Computed values

formula	space group	system	functional	remark	result	measured
MoS5Te3W3	P3m1	Nb replacing W (Nb_W) (site 1 of 3), substitution level 1/9	r2SCAN+rVV10	-	unit-cell parameter a 3.308 Å; lattice constant c 26.16 Å; ⟨d⟩ from the doped site to its 6 NNs 2.593 Å; relative change in volume per atom 0.228 %	-
NbSbZr (1 0 0)	Pnma	t_film = 7.3 Å	HSE06 hybrid DFT	-	N(E) within ~0.2 eV of E_F 0.554 states/eV per atom	-
Cd4Mg3Se9Zn2	Cm	-	DFT (PBEsol)	-	ΔH_f -0.80 eV/atom	-
AlMo5Nb6	C2/m	Zr replacing Nb (Zr_Nb) (next to 2 Al, 6 Mo and 6 Nb), substitution level 1/12	r2SCAN+SOC	-	N(E) within ~0.4 eV of E_F 0.648 states/eV per atom	-
SSeZr	P63mc	-	HSE06+D3(BJ)	-	calculated widest band gap in the vicinity of the Fermi level 1.433 eV; calculated energy gap between occupied and unoccupied states 1.433 eV	SSeZr (alloy, P-3m1): band gap 1.32 eV (optical absorption)
Ca6OSn2	P-3m1	neutral He at an interstitial site (He_i), vs. pure elements, 27 atoms/cell	r2SCAN meta-GGA	-	formation energy E_f 1.67 eV	-
Ca3CrN3	Cmcm	neutral N vacancy (site 2 of 2), 28-atom cell, from the pure elements	DFT (PBEsol)	-	formation energy E_f 3.64 eV	-
Al2CoHf	P4/mmm	neutral native Co interstitial (Co_i), vs. pure elements, 32 atoms/cell	HSE06 hybrid DFT	doubtful: it includes the strain energy of another functional's geometry	formation energy E_f 2.82 eV	-
Gd2O5Zr (0 0 1)	Cmcm	t_film = 16.3 Å	r2SCAN meta-GGA	-	ionization potential 4.09 eV	-
Ba3Pb3SnZn2	Cm	-	DFT (PBEsol)	-	mean Sn–neighbor distance (3 nearest neighbors) 2.935 Å; mean Pb–neighbor distance (3 nearest neighbors) 2.934 Å	-
N2PU2 (10-11)	P-3m1	t_film = 8.7 Å	DFT (PBEsol)	doubtful	maximum local spin moment 1.241 μB	-
AgCdNaSe2 (11-20)	P3m1	t_film = 8.7 Å	PET-MAD-S 1.6 (machine-learned potential)	-	surface energy γ 0.38 J/m2	-
AlMg3Y3Zn2 (10-10)	P-62m	t_film = 13.1 Å	r2SCAN+SOC	-	calculated band-gap energy 0.00 eV	-
Pb4S2SeTe	Pm	neutral Pb vacancy (V_Pb) (next to 1 S, 4 Se and 1 Te), calculated in a cell of 32 atoms	r2SCAN+rVV10	-	mean radial displacement of the defect's first coordination shell (positive outward) 0.018 Å; greatest distance moved by any host atom 0.234 Å	-
Pt2Se3Te	Pm	-	BEEF-vdW	-	N(E) within ~0.4 eV of E_F 0.313 states/eV per atom	-
Sn2Ti5	C2/m	-	HISS	-	N(E) within ~0.4 eV of E_F 0.586 states/eV per atom	-